Computed values

At the PET-OMat-S (machine-learned potential) level, AgCu2Al (F-43m) shows a shear modulus (Hill average) of 24.90 GPa, a Young's modulus (Hill average) of 69.73 GPa, an elastic constant C11 of 119.9 GPa, an elastic constant C12 of 114.6 GPa, an elastic constant C44 of 70.87 GPa and a Poisson's ratio (Hill average) of 0.400.
At the GGA-PBEsol level, a two-dimensional (2D) nanosheet of lead dichloride (+3% biaxial strain in its plane) shows an electron affinity of 4.32 eV.
At the PET-MAD-S 1.6 (machine-learned potential) level, ordered Cs0.5Rb0.5PbI3 (P4/mmm) shows a volume of 50.9 Å³/atom.
According to GGA-PBE, fcc La (Fm-3m) (remark: doubtful) has a density of states within about 0.2 eV of the Fermi level of 1.944 states/eV per atom.
At the optB88-vdW level, a two-dimensional (2D) nanosheet of HfZr2Se6 shows an ionization energy of 5.97 eV.
According to GGA-PBE, TiMo2C3 (P-6m2) has a lattice constant a of 2.944 Å, a lattice constant c of 16.77 Å, a density of 7.277 g/cm³, a mean distance to the nearest neighbour of 2.178 Å, a shortest distance from Mo to its first shell of neighbours of 2.155 Å and a longest distance from Mo to its first shell of neighbours of 2.223 Å.
According to PET-OMat-S (machine-learned potential), HfZr2CN2 (P-3m1) has an elastic constant C44 of 159.7 GPa, a Poisson's ratio (Hill average) of 0.233, a longitudinal speed of sound in a polycrystal of 6.885 km/s, a transverse speed of sound in a polycrystal of 4.060 km/s and an elastic Debye temperature of 579.7 K.
At the GGA-PBE level, Heusler ZnCo2Ge shows a mean Fermi velocity of 2.835 10⁵ m/s, a spin polarisation near the Fermi level of 39.51 % and a largest spin moment on one atom of 0.208 μB.
At the r²SCAN level, In4Se3S (Pm-3m) (-1.5% uniaxial strain along [111]) shows a volume of 24.5 Å³/atom.
According to MACE-MPA-0 (machine-learned potential), Cd4Hg2SeTe5 (P3m1) (-2.4% biaxial strain in the (0001) plane) has a volume of 34.7 Å³/atom.
According to PET-OMat-S+D3(BJ) (machine-learned potential), ordered SnSe1.25S0.75 (Cm) (-1% uniaxial strain along [100]) has an energy relative to the unstrained cell of 0.485 meV/atom and a uniaxial stress, positive in tension of -0.638 GPa.
At the PBE+U level, Li2MgNiF7 (Imma) shows a lattice constant a of 7.181 Å, a lattice constant b of 10.17 Å and a lattice constant c of 6.953 Å.
According to SevenNet-l3i5 (machine-learned potential), strontium hafnate (R3m) (at 20 GPa) has a lowest optical phonon at the zone centre (negative if imaginary) of 72.03 cm⁻¹.
According to MACE-MPA-0 (machine-learned potential), Tl3ClBr2 (P-6m2) has a lowest optical phonon at the zone centre (negative if imaginary) of 16.78 cm⁻¹.
According to rigid-ion Morse (force field), akimotoite (magnesium metasilicate) has a bulk modulus of 190 GPa. When MgSiO3 (R-3) is measured, the bulk modulus is 212 GPa (ilmenite, Brillouin scattering).
At the GGA-PBEsol level, Ga2InP2As (Imm2) (-2.4% uniaxial strain along [100]) shows a lattice constant a of 3.882 Å, a lattice constant b of 12.02 Å, a lattice constant c of 5.725 Å, a density of 4.864 g/cm³, a mean distance to the nearest neighbour of 2.402 Å and a shortest distance from In to its first shell of neighbours of 2.543 Å.
At the LDA level, α-beryllium chloride (Ibam) (+2.4% biaxial strain in the (001) plane) shows a volume of 21.1 Å³/atom. When unstrained BeCl2 (Ibam) is measured, the volume is 22.58 Å³/atom (diffraction).
At the r²SCAN level, α-tungstic oxide (P4/nmm) (-1% biaxial strain in the (001) plane) shows a volume of 13.9 Å³/atom. Experiment gives unstrained WO3 (P4/nmm) a volume of 13.83 Å³/atom (diffraction).
According to HSE06@PBE, ordered Ga0.75Al0.25P0.5As0.5 (Amm2) (-2.4% uniaxial strain along [010]) has a calculated band gap of 1.71 eV.
At the GGA-PBEsol level, InGa2N2Sb (Imm2) (+2% biaxial strain in the (001) plane) shows a lattice constant a of 3.249 Å, a lattice constant b of 12.42 Å, a lattice constant c of 5.178 Å, a density of 6.424 g/cm³, a mean distance to the nearest neighbour of 2.170 Å and a shortest distance from Ga to its first shell of neighbours of 1.917 Å.
According to LDA+U, Ba2TiSnO6 (I4/mmm) (on the lattice of Sr2TiSnO6) has a calculated smallest direct gap of 3.610 eV.
According to LDA, In3Al3N5P (P3m1) (remark: doubtful: it includes the strain energy of another functional's geometry) has a formation energy of -0.82 eV/atom.
According to GGA-PBEsol, B2 nickel monoaluminide (Pm-3m) (-1.6% biaxial strain in the (110) plane) (remark: without LO-TO splitting) has a highest zone-center phonon frequency of 336 cm-1.
At the PET-OMAD-S (machine-learned potential) level, CaSnBi2 (P4/mmm) shows a formation energy of -0.45 eV/atom.
According to PET-MAD-S 1.6 (machine-learned potential), GaAlO3 (Cm) (+2% uniaxial strain along [001], other dimensions held) has an energy relative to the unstrained cell of 4.443 meV/atom and a uniaxial stress, positive in tension of 7.125 GPa.
According to AM05, α-zirconium has a resistivity times mean free path, ρλ (along c) of 9.420 10⁻¹⁶ Ω m².
According to r²SCAN, Zn2SSe (P3m1) has a calculated smallest direct gap of 2.118 eV.
At the LDA level, KAs4O6I (P6/mmm) shows a volume of 17.3 Å³/atom. Measurements on it find a volume of 18.45 Å³/atom (diffraction).
At the PET-OMat-S (machine-learned potential) level, ordered Mg0.25Zn0.75O (I-42m) (-1.5% biaxial strain in the (100) plane) shows a volume of 12.2 Å³/atom.
According to PET-OMat-S (machine-learned potential), manganese diboride (P6/mmm) (+1.6% biaxial strain in the (0001) plane) has a volume of 7.7 Å³/atom. Experiment gives unstrained MnB2 (P6/mmm) a volume of 7.93 Å³/atom (diffraction).
According to PET-OMat-S (machine-learned potential), PbZnS2 (R3m) has a lowest optical phonon at the zone centre (negative if imaginary) of 32.75 cm⁻¹.
At the PET-OMat-S (machine-learned potential) level, Hf2InS3 (P-3m1) shows a formation energy of -1.17 eV/atom.